monoclinic V3TeSe5 (space group Cm) | rVV10 | volume: 21.3 Å3/atom
rock-salt TaC (space group Fm-3m), -1.2% biaxial strain in the (111) plane | HSE12 | volume: 10.8 Å3/atom [experiment: unstrained TaC (Fm-3m): volume = 11.04 Å³/atom (diffraction)]